First-principles data

SrCdF4 (R-3m) by PBEsol → shear modulus (Hill average) 29.90 GPa, Young's modulus (Hill average) 80.63 GPa, elastic constant C11 122.4 GPa, elastic constant C12 69.55 GPa, elastic constant C13 71.16 GPa
RePdTe4 (P-3m1) by rev-vdW-DF2 → formation energy 0.1 eV/atom
In3GaO6 (R3) by MS2 → mean electron effective mass 0.17 m_e
Nb4Ta3ZrN8 (P3m1), under 12 GPa pressure by PBE → density of states within about 0.4 eV of the Fermi level 0.226 states/eV per atom
MoWSeS2Te, two-dimensional crystal, uniaxial strain εxx = +0.8%, x ∥ shortest lattice vector by HSE06@PBE (remark: doubtful) → electron affinity 4.1 eV
Co3C (Pnma) by PBEsol → density of states within about 0.4 eV of the Fermi level 1.116 states/eV per atom, spin polarisation near the Fermi level -47.73 %, largest spin moment on one atom 0.987 μB
CuGe4Se3Te2 (R3m) by PBEsol → density of states within about 0.2 eV of the Fermi level 0.436 states/eV per atom
InF3 (Pm-3m), -1.2% (001) biaxial strain by r²SCAN → density 4.095 g/cm³, mean distance to the nearest neighbour 2.055 Å, shortest distance from In to its first shell of neighbours 2.047 Å, longest distance from In to its first shell of neighbours 2.077 Å, strain normal to the (001) plane 0.255 %; vs measured: unstrained InF3 (hexagonal, R-3c): density 4.39 g/cm³ (298 K)
monoclinic HfO2 (P21/c) by PET-OMat-S (machine-learned potential) → shear modulus (Hill average) 97.80 GPa, Young's modulus (Hill average) 253.7 GPa, Poisson's ratio (Hill average) 0.297, longitudinal speed of sound in a polycrystal 5.823 km/s, transverse speed of sound in a polycrystal 3.130 km/s, elastic Debye temperature 458.7 K; vs measured: shear modulus 109.2 GPa (powder, sonic resonance at room temperature), Young's modulus 246 GPa (monoclinic, ceramic, 298 K), Debye temperature 484 K (polycrystal, from elastic constants, from sonic-resonance elastic moduli); HfO2 (phase not stated): Poisson's ratio 0.2
Nb3CrN4 (Imm2), -0.5% biaxial strain in the (010) plane by PBEsol → lattice constant a 2.875 Å, lattice constant b 11.18 Å, lattice constant c 4.950 Å, density 8.078 g/cm³, mean distance to the nearest neighbour 2.133 Å, shortest distance from Nb to its first shell of neighbours 2.136 Å
Tl2ClBr (P4/mmm) by PET-MAD-S 1.6 (machine-learned potential) → volume 30 Å³/atom
wolframite-type WZnO4, +2% [010] uniaxial strain by PBE → longest distance from Zn to its first shell of neighbours 2.331 Å, mean transverse strain -0.504 %
SnHf3O8 (P-43m) by PBEsol → lowest optical phonon at the zone centre (negative if imaginary) 113.1 cm⁻¹, mean electronic relative permittivity 5.205, long-wavelength refractive index (mean over directions) 2.281, birefringence (extraordinary less ordinary index) 0.000
AuCu6 (R-3m), -1% uniaxial strain along [0001] by EAM (force field) → volume 13 Å³/atom
HfZrSe4 (P-3m1) by HSE06 → calculated smallest direct gap 1.709 eV
Al3Ga2InN6 (Cm) by r²SCAN → volume 12 Å³/atom